compound  space group  case  functional  remark  calculated band gap [eV]  experiment
Ba2PtO2  I4/m  no spin  DFT-HSE06  -  0.0  -
BaCdOTe  P6$_{3}$mc  -  HSEsol  -  2.5  -
TiNi$_{2}$ZnSb$_{2}$  P$\bar{4}$m2  -  DFT-PBE  -  0.0  -
CuIn$_{5}$Te$_{8}$  P$\bar{4}$2m  -  DFT-HSE06  -  1.1  CuIn5Te8 (alloy, I-42m): band gap = 0.94 eV (UV-vis absorption)
ErBrCl$_{2}$  C2  -  vdW-DF3-opt2  4f levels left out  3.6  -
IrAsP  P2$_{1}$/c  -  DFT-HSE06  -  1.3  -
BaNi(TeO$_{3}$)$_{2}$  P$\bar{3}$  -  r2SCAN+U  -  3.0  -
elpasolite Cs₂NaBiF₆  Fm-3m, no. 225  -  DFT-HSE06  -  6.5  -
MnGa2N3  Cmc21  -  DFT-r2SCAN  -  0.0  -
PdPtI$_{4}$  P4$_{2}$/m  -  DFT-HSE06  -  1.1  -
SrHI  P4/nmm  -  HSEsol  -  4.0  -
Ru$_{2}$P  Pnma  -  DFT-PBE  -  0.0  -
LuTeF  P6$_{3}$/mmc  -  DFT-HSE06  -  1.1  -
BaAgRuO5  Imma  -  DFT-r2SCAN  -  0.0  -
Cs$_{2}$CdIBr$_{3}$  P4/nmm  -  DFT-r2SCAN  -  2.7  -
LiAs$_{2}$O$_{3}$Cl  P6mm  -  DFT-HSE06  -  5.1  -
LaSI  R$\bar{3}$m  -  DFT-HSE06  -  3.5  -
Ag2SnTe2  P-3m1  -  r2SCAN+rVV10  -  0.5  -
Na$_{4}$Tl$_{9}$Bi$_{3}$  Pm$\bar{3}$m  -  DFT-r2SCAN  -  0.0  -
Na$_{3}$LaBr$_{6}$  R3  -  r2SCAN+rVV10  -  4.5  -
NaH$_{2}$BS$_{3}$O$_{12}$  P1  -  DFT-HSE06  -  8.3  -
Ba$_{2}$HfS$_{4}$  I4/mmm  -  DD-r2SCANH with spin-orbit coupling  -  2.0  -
YInSe$_{2}$  R$\bar{3}$m  -  r2SCAN+rVV10  -  0.9  -
Ba$_{2}$LaCuSe$_{4}$  Cmc2$_{1}$  -  DFT-HSE06  -  1.9  -
Cd3ZnS4  P-43m  -  DD-RSH-CAM with spin-orbit coupling  -  2.9  -
SrCa$_{2}$UN$_{4}$  Fmm2  -  DFT-HSE06  -  2.6  -
BaCO3  P41212  -  DFT-HSE06  -  6.9  -
B$_{4}$TeSe$_{5}$  P1  -  DFT-HSE06  -  2.3  -
TlBiS$_{2}$  R$\bar{3}$m  -  DFT-HSE06  -  0.8  band gap = 0.4 eV
BHF$_{2}$  P4$_{1}$2$_{1}$2  -  DFT-HSE06  -  9.3  -
BeHF  Cmcm  -  DFT-HSE06  -  7.7  -
Tl2Hg3Te4  C2/c  -  DFT-HSE06  -  1.5  optical gap = 0.9 eV (at an unstated temperature)